Calculated properties

Al5CoCu in R3m, (11-20)-oriented surface, 7.0 Å film; optPBE-vdW; mean density of states in a window of roughly ±0.2 eV centred on E_F 0.542 states/eV per atom; spin polarisation of the electronic states near the Fermi level -16.82 %; highest spin moment of any atom 1.247 Bohr magnetons
ordered CdSe0.8Te0.2 in I-4, (100)-oriented surface, 4.9 Å film; HSE03; calculated minimum direct band gap 2.332 eV; vs measured: CdSe0.8Te0.2 (alloy, P63mc): band gap 1.56 eV (film, optical absorption)